{"formula": "zinc blende LiCl", "xc": "r²SCAN+D4", "theoretical Eg [eV]": 6.8, "measured": "LiCl (NaCl structure, Fm-3m): band gap = 9.3 eV"}
{"formula": "ordered Al₀.₅Ga₁.₅O₃", "sg": "R3, #146", "case": "(0001) plane strained biaxially by +1.5%", "xc": "GGA-PBE", "remark": "without LO-TO splitting", "ω_max(Γ) [cm^-1]": 644}
{"formula": "ZrSn₃S₈", "sg": "R3̄m, #166", "case": "-0.8% [0001] uniaxial strain", "xc": "GGA-PBE", "volume [Å³ per atom]": 24}
{"formula": "WN", "sg": "P6₃/mmc, #194", "xc": "r²SCAN+rVV10", "electronic density of states near the Fermi level (within about 0.2 eV) [states/eV per atom]": 0.377, "⟨vF⟩ [10⁵ m/s]": 8.495}
{"formula": "ordered W₀.₅Mo₀.₅O₃", "sg": "P4mm, #99", "case": "(001) plane strained biaxially by +2%", "xc": "MACE-MPA-0 (machine-learned potential)", "volume [Å³ per atom]": 15}
{"formula": "TeSe₃", "sg": "P4/mmm, #123", "case": "+0.8% [001] uniaxial strain", "xc": "PET-OMAD-S (machine-learned potential)", "energy relative to the unstrained structure [meV/atom]": 0.499, "longitudinal stress in uniaxial tension (+) or compression (−) [GPa]": 0.858}
{"formula": "Au2Ag3Pd3In2", "sg": "Pm", "case": "Pm order with 29% unlike pairs", "xc": "PET-OMAD-S (machine-learned potential)", "energy relative to the Pm ordering with 67% unlike pairs [meV/atom]": 8.994}
{"formula": "ordered Hf₀.₇₅Zr₀.₂₅O₂", "sg": "C222, #21", "xc": "HSE06", "theoretical Eg (direct) [eV]": 5.951}
{"formula": "Pb₃ZrHf₂O₉", "sg": "P4/mmm, #123", "xc": "SevenNet-0 (machine-learned potential)", "volume [Å³ per atom]": 15}
{"formula": "1T-HfSe₂", "sg": "P3̄m1, #164", "case": "(0001) plane strained biaxially by +0.8%", "xc": "GW (G₀W₀@PBE)", "theoretical Eg [eV]": 1.0, "measured": "unstrained HfSe2 (P-3m1): band gap = 1.1 eV"}
{"formula": "ordered WSe₁.₇₅Te₀.₂₅", "sg": "Pm, #6", "case": "(001) plane strained biaxially by +1.6%", "xc": "GFN1-xTB (tight binding)", "theoretical Eg [eV]": 1.0}
{"formula": "wurtzite AlN", "xc": "GLLB-SC", "theoretical Eg [eV]": 6.5, "measured": "band gap = 6.2 eV (2H, 300 K)"}